zinc-blende magnesium selenide
functional: PBE+SOC
computed E$_{g}$^dir: 2.409 eV
expt.: band gap 4.05 eV (zinc blende, 300 K)

lead(II) zirconate (space group No. 99), in the unit cell of PbTiO$_{3}$
functional: r²SCAN
remark: doubtful
computed E$_{g}$^dir: 3.036 eV

Ruddlesden-Popper Ba2SnO4 (space group I4/mmm)
functional: GW (G0W0 from PBE)
computed E$_{g}$^dir: 4.626 eV

SnHfS$_{4}$, two-dimensional (2D) nanosheet, in the unit cell of TiSnS$_{4}$
functional: HSEsol
computed E$_{g}$^dir: 1.868 eV

rock-salt strontium monosulfide, uniaxial [001] strain of +3%
functional: HSE03
computed E$_{g}$^dir: 3.755 eV
expt.: unstrained SrS (NaCl structure, Fm-3m): smallest direct gap 4.83 eV (2 K, at X)

In2GaP3 (space group Imm2), +1.5% uniaxial strain along [100], other dimensions held
functional: HSE06@PBE
computed E$_{g}$^dir: 1.690 eV

Zn$_{7}$MgS$_{6}$Se$_{2}$ (space group No. 156)
functional: GGA-PBEsol
computed E$_{g}$^dir: 1.519 eV

Ta$_{2}$AgLiO$_{6}$ (space group No. 146), (0001)-plane biaxial strain: -2%
functional: GGA-PBEsol
computed E$_{g}$^dir: 2.208 eV

Cu3VSe2S2 (space group Cmm2)
functional: GGA-PBE
computed E$_{g}$^dir: 1.216 eV

HfGeZrTiO$_{8}$ (space group No. 82)
functional: GLLB-SC
computed E$_{g}$^dir: 5.797 eV

Sr2MgWO6 (space group I4/m), +1.6% uniaxial strain along [001]
functional: HSE06@PBE
computed E$_{g}$^dir: 4.895 eV
expt.: unstrained Sr2MgWO6 (I4/m): optical gap 3.6 eV (at room temperature, from the onset of optical absorption)

SrAgAsS$_{3}$ (space group No. 9)
functional: PW91
computed E$_{g}$^dir: 2.074 eV